DFT results

Ca₂La₄Pd₅Pt in I4/mmm; HSE06 hybrid DFT; calculated band-gap energy: 0.00 eV
NdGeBi in Cmcm; PBEsol+U+D3(BJ); calculated band-gap energy: 0.00 eV
TiP in P-6m2; HISS; calculated band-gap energy: 0.00 eV
AlAs; sX-LDA; calculated band-gap energy: 1.84 eV [measured: band gap 2.16 eV (298 K)]
orthorhombic perovskite LaScO₃; DFT-LDA; calculated band-gap energy: 3.89 eV [measured: band gap 6.0 eV (onset of optical conductivity)]
LiCuAl₂O₄ in R-3m, (1,1) superlattice; DFT-LDA; calculated band-gap energy: 1.82 eV
AlInP₂ in Pmn2₁; HSE06 hybrid DFT; calculated band-gap energy: 2.28 eV [measured: Al0.5In0.5P (alloy, F-43m): smallest direct gap 2.61 eV (film, 6e+17 carriers per cm³, p-type cladding layer in laser structure, photoreflectance)]
Ag₅Sn in P-62m; DFT (PBEsol); calculated band-gap energy: 0.00 eV
LuPd₂Ge₂ in I4/mmm; DFT (PBEsol); calculated band-gap energy: 0.00 eV
ScInGeAl in P-1; HSE06 hybrid DFT; calculated band-gap energy: 0.00 eV
W₄Nb₃ in R3m; HSE06 hybrid DFT; calculated band-gap energy: 0.00 eV
OsOI2 in Immm; HSE06+D3(BJ); calculated band-gap energy: 0.00 eV
Ru₃Zn in Pmmm; HISS; calculated band-gap energy: 0.00 eV
Ti₂Ge₃C₅ in R3m, in the Ti₂Si₃C₅ lattice; HSE06 hybrid DFT; calculated band-gap energy: 1.40 eV
Cu₆SnWSe₄S₄ in Imm2; r2SCAN50; calculated band-gap energy: 4.27 eV
Si₄GeSn₃ in R3m, (0001) in-plane biaxial strain of +2%, no out-of-plane cell relaxation; DFT-LDA; calculated band-gap energy: 0.00 eV